Formula, Symmetry, System, Theory, Calculated smallest direct gap [eV], experiment
Mg2STe, R3m, -, r2SCANh, 2.566, -
Cs2PbCl2At2, I4/mmm, at 6 GPa, HSE06, 2.499, -
HgPb3S3Se, R3m, -, HSE06, 1.057, -
PbO (lead(II) oxide), Pnma, -3% biaxial strain in the (100) plane, LAK, 2.313, "unstrained PbO (P4/nmm): smallest direct gap = 2.84 eV (300 K, optical absorption)"
SO2, Fdd2, -, DD-r2SCANH, 7.381, -
α-vanadium pentoxide, -, "+3% biaxial strain in the (100) plane, other dimensions held", r2SCAN, 2.568, "unstrained V2O5 (Pmmn): smallest direct gap = 2.3 eV (powder, diffuse reflectance)"
La5NaS8, I-4, -, r2SCAN, 2.334, -
La3NbO7, Cmcm, -, optB86b-vdW, 3.127, -